Simulation summary

formula  symmetry  system  method  result  observed
Hg2CdZnS4  No. 111  -  r2SCAN+rVV10  magnetic moment per atom 0.00 μ_B/atom  -
TlSbSe2  No. 14  -  r2SCAN+rVV10  mean atomic volume 29.6 Å³/atom  TlSbSe2 (Cmmm): volume 28.21 Å³/atom (diffraction)
Hg2CoMoO6  No. 2  -  r2SCAN+U  magnetic moment per atom 0.00 μ_B/atom  -
LiMgAlF6  No. 149  temperature: 300  Boltzmann equation in r2SCAN  lattice thermal conductivity (κxx + κyy + κzz)/3 at 300 K in r2SCAN 7.9 W/m·K; worst-direction phonon thermal conductivity kph at 300 K (Boltzmann transport, r2SCAN) 7.73 W/m·K; highest-to-lowest directional ratio of lattice thermal conductivity κl at 300 K obtained by solving the BTE with r2SCAN force constants 1.05; average phonon broadening relative to mode frequency at 300 K from the BTE with the r2SCAN functional 1.80 %; Wigner coherence term as a fraction of the total lattice thermal conductivity at 300 K (r2SCAN, Boltzmann transport) 6.00 %  -
InRhO3  Pnma  -  revTPSS  formation enthalpy -1.12 eV atom⁻¹  -
SnSiO4  Cmcm  -  r²SCAN  formation enthalpy -2.33 eV atom⁻¹  -
Hf2(BO4)(PO4)  No. 119  temperature: 300, grain: 20, mass of: B, mass: 31.0  Boltzmann equation in r2SCAN, with B's mass set to 31  mean LTC at 300 K and 20 nm grain size from BTE calculations with the r2SCAN meta-GGA after changing one element's atomic mass 4.50 W/m·K  -
InSi2P  Pmm2  -  DD-r2SCANH with spin-orbit coupling  calculated energy gap 1.26 eV  -